{"compound": "Zr3Cu3O", "space_group": "Fd-3m", "system": "interstitial F", "method": "r²SCAN", "Eb of one added F atom [eV]": 4.19, "change in cell volume induced by one extra fluorine atom [Å³]": 2.7, "net spin moment change of the simulation cell after inserting one fluorine atom [μ_B]": 0.00}
{"compound": "Cu2ZnSiSe3S", "space_group": "Cm", "method": "HSE06 with spin-orbit coupling where it matters, at 300 K", "valence-band DOS effective mass md* from HSE06 [m₀]": 0.72}
{"compound": "(001) CdCu2GeTe3Se surface", "space_group": "Cm, no. 8", "method": "HSE06, as a correction to r2SCAN+rVV10", "ionisation potential at the HSE06 level [eV]": 4.94, "electron affinity χ of the lowest-energy surface calculated with HSE06 [eV]": 4.15}
{"compound": "V3Ni3Li4Sb2O16", "space_group": "Cm, no. 8", "method": "r2SCAN+U", "remark": "the magnetic order is undecided", "largest local moment [μ_B]": 1.66, "Js [T]": 0.04, "energy by which FM order is favored over the best competing order [meV per magnetic atom]": 0.0}
{"compound": "Pd", "space_group": "Fm-3m", "system": "no spin", "measured": "Pd (Fm-3m): volume = 14.71 Å³/atom (diffraction)", "method": "r2SCAN+rVV10", "volume per atom [Å³/atom]": 15}
{"compound": "Ta16Mg7AsO48", "space_group": "Fmmm, no. 69", "method": "HSE", "net magnetization [μ_B/atom]": 0.0}
{"compound": "GaLaGe2O7", "space_group": "P21/c, no. 14", "method": "HSE", "calculated direct band gap [eV]": 5.16, "calculated band gap including spin-orbit coupling [eV]": 4.97, "density [g/cm^3]": 5.50, "E_hull (compound itself excluded from the hull) [meV/atom]": -6}
{"compound": "Sc2TeS", "space_group": "R3m", "method": "r²SCAN", "formation enthalpy [eV per atom]": -1.7}
{"compound": "Ti2Rh3Cu", "space_group": "P-3m1", "method": "r²SCAN", "formation enthalpy [eV per atom]": -0.7}
{"compound": "La6Co13Bi", "space_group": "I4/mcm", "system": "(001) surface", "method": "r²SCAN", "work function φ [eV]": 3.5}
{"compound": "Ta3W2Os intermetallic", "space_group": "Cmmm, no. 65", "system": "(010) facet", "method": "r²SCAN", "surface energy per unit area [J m-2]": 3.1}
{"compound": "BaMgO2 (barium magnesium oxide)", "space_group": "P3121, no. 152", "method": "r²SCAN", "density [g/cm^3]": 4.74, "E_hull (compound itself excluded from the hull) [meV/atom]": 55, "cohesive energy per atom [eV per atom]": 5.17}
{"compound": "TlAuBr4", "space_group": "C2/c", "system": "(10-1) surface", "method": "r2SCAN+rVV10", "surface energy per unit area [J m-2]": 0.2}
{"compound": "HfGe2O6", "space_group": "C2/c", "system": "interstitial Co", "method": "r2SCAN, against HSE06's band edges", "donor ionization energy [eV]": 1.64, "ionization energy of the deepest defect level, measured from the nearer band edge [eV]": 2.48}
{"compound": "Hg2ZnS3", "space_group": "Cmc21", "system": "S on Hg's site", "method": "the study of a defect in DD-RSH-CAM (with r2SCAN's lattice and size correction)", "donor level below the CBM (DD-RSH-CAM) [eV]": 0.94, "deepest defect level from the nearest band edge (DD-RSH-CAM) [eV]": 0.67}
{"compound": "HfTiSb", "space_group": "I4/mmm", "system": "(112) surface", "method": "r²SCAN", "r2SCAN-calculated energy of nondissociative adsorption of H2O [eV]": -0.88}
{"compound": "Cs2AsTe3", "space_group": "P21/c, no. 14", "method": "G0W0 from r2SCAN (with r2SCAN's spin-orbit coupling added)", "calculated direct bandgap Eg,dir (G0W0 with SOC) [eV]": 1.83, "smallest vertical gap minus band gap by single-shot GW including spin-orbit effects [eV]": 0.09}
{"compound": "scandium monotelluride", "space_group": "Fm-3m, no. 225", "measured": "ScTe (hexagonal, P63/mmc): density = 5.65 g/cm³ (298 K)", "method": "r2SCAN+rVV10", "density [g/cm^3]": 5.70, "E_hull (compound itself excluded from the hull) [meV/atom]": 76, "cohesive energy per atom [eV per atom]": 4.65, "DOS at EF [per eV per atom]": 0.73}
{"compound": "Co3Ga2Ge2 (cobalt gallium germanide)", "space_group": "R-3m, no. 166", "system": "(01-18) facet, NSP calculation", "method": "r2SCAN+rVV10", "surface energy per unit area [J m-2]": 1.6}
{"compound": "Ca2HfO4", "space_group": "Pbam", "method": "r2SCAN, with faces that a learned potential relaxed and DFT didn't", "E_f (5 nm NP, from slabs relaxed by MLIP, not DFT) [eV per atom]": -3.383}
{"compound": "Lu4MnS7 (lutetium manganese sulfide)", "space_group": "C2/m, no. 12", "method": "r²SCAN", "volume per atom [Å³/atom]": 21}
{"compound": "NdNiSnH (neodymium nickel tin hydride)", "space_group": "Pnma, no. 62", "method": "r2SCAN+rVV10", "K0 [GPa]": 94}
{"compound": "BaO", "space_group": "F-43m", "measured": "BaO (Fm-3m): shear modulus = 35.4 GPa", "method": "r²SCAN", "modulus of elasticity in shear [GPa]": 9, "E-modulus [GPa]": 25}
{"compound": "AuSc16Mo7O48 (gold scandium molybdenum oxide)", "space_group": "Fmmm, no. 69", "system": "(100) facet", "method": "r²SCAN", "surface energy per unit area [J m-2]": 0.8}